First-principles data

I6LuSb [#5], +1% isotropic strain within the (001) plane
functional: rVV10
calculated E_g (direct): 2.381 eV

alpha-quartz germanium dioxide, -1.5% isotropic strain within the (0001) plane
functional: DD-RSH-CAM
calculated E_g (direct): 7.955 eV
experiment: unstrained GeO2 (hexagonal, quartz type, P3121): band gap = 6.6 eV

ordered Sc0.6In0.4N [#71]
functional: r2SCAN
calculated E_g (direct): 1.549 eV

rhombohedral BaTiO3 [R3m]
functional: vdW-DF2
calculated E_g (direct): 2.988 eV
experiment: BaTiO3 (tetragonal, P4mm): smallest direct gap = 3.05 eV (single crystal, 298 K, from k^2 extrapolation, optical absorption edge)

CdHfN2 [#166], keeping the MgHfN2 lattice
functional: LDA
calculated E_g (direct): 2.461 eV

MgCd2Zn2Se5 [Imm2]
functional: r2SCAN
calculated E_g (direct): 1.607 eV

ScAg3As2O8 [C2/m], +1% uniaxial strain along [010]
functional: TM
calculated E_g (direct): 1.095 eV

Ba2LaO6Ta [#148], -2% isotropic strain within the (0001) plane
functional: HSEsol
calculated E_g (direct): 5.185 eV

AlBN2 [#26], at a pressure of 2 GPa
functional: M05
calculated E_g (direct): 7.118 eV

AlGa3N3P [#160], +2% isotropic strain within the (0001) plane
functional: r²SCAN+SOC
calculated E_g (direct): 0.540 eV

Al4As3Sb [Pmm2], at 3 GPa
functional: TASK
calculated E_g (direct): 1.724 eV

Mg7Se3Te4 [R3m]
functional: HISS
calculated E_g (direct): 2.981 eV

TiS2 [P21/c]
functional: r²SCANh
calculated E_g (direct): 1.147 eV

Rh2O3(II)-type gallium oxide, +0.5% isotropic strain within the (010) plane
functional: AM05
calculated E_g (direct): 2.746 eV
experiment: unstrained Ga2O3 (β, C2/m): smallest direct gap = 4.9 eV (ARPES)

cubic perovskite cesium calcium chloride
functional: r²SCAN+D3(BJ)
calculated E_g (direct): 6.336 eV

2H-CuO2Sc, at a pressure of 5 GPa
functional: HSE06
calculated E_g (direct): 3.872 eV
experiment: CuO2Sc (3-layer polytype, R-3m) at ambient pressure: optical gap = 3.88 eV (powder, UV-vis absorption spectra)

CuGa3P2Se2 [#115]
functional: HSE06
calculated E_g (direct): 1.544 eV

CsSiTe3 [P-1]
functional: HSE06
calculated E_g (direct): 1.967 eV

MgTe [Fm-3m], +1.5% biaxial strain in the (001) plane
functional: r²SCANh
calculated E_g (direct): 3.157 eV
experiment: unstrained MgTe (F-43m): band gap = 3.67 eV (2 K)

Ti2Pt2PbSi [R3m]
functional: WC
calculated E_g (direct): 1.042 eV

InGaS2 [R3m], -0.5% uniaxial strain along [0001]
functional: LDA
calculated E_g (direct): 0.874 eV

MgSc2HfO6 [R3]
functional: evGW0@r²SCAN
calculated E_g (direct): 7.439 eV

Mg2GeSe4 [Fd-3m]
functional: HSE06
calculated E_g (direct): 0.186 eV
experiment: Mg2GeSe4 (orthorhombic, Pnma): band gap = 2.02 eV (single crystal)

AlNbO6Pb2 [#25]
functional: OFR2
calculated E_g (direct): 1.960 eV

I2SSr2 [#164]
functional: rVV10
calculated E_g (direct): 3.208 eV

GeNi2SiTi2 [#160]
functional: HSE06
calculated E_g (direct): 1.520 eV

GaInSTe2 [#9], -0.5% isotropic strain within the (001) plane
functional: GW (G₀W₀@HSE06)
calculated E_g (direct): 2.521 eV

KBeP [P-6m2]
functional: r2SCAN
calculated E_g (direct): 1.659 eV

TiSiO4 [I-4m2], on the lattice of TiGeO4
functional: PBEsol
calculated E_g (direct): 2.247 eV

AlPSeSi [#156], keeping the AlAsSiSe lattice
functional: r²SCAN+D3(BJ)
remark: doubtful: two programs disagree under rev-vdW-DF2
calculated E_g (direct): 1.593 eV

Ag2HgS2SnTe2 [#42]
functional: HSE12+SOC
calculated E_g (direct): 0.559 eV

Cd2HgSTe2 [#8]
functional: HSE06
calculated E_g (direct): 0.884 eV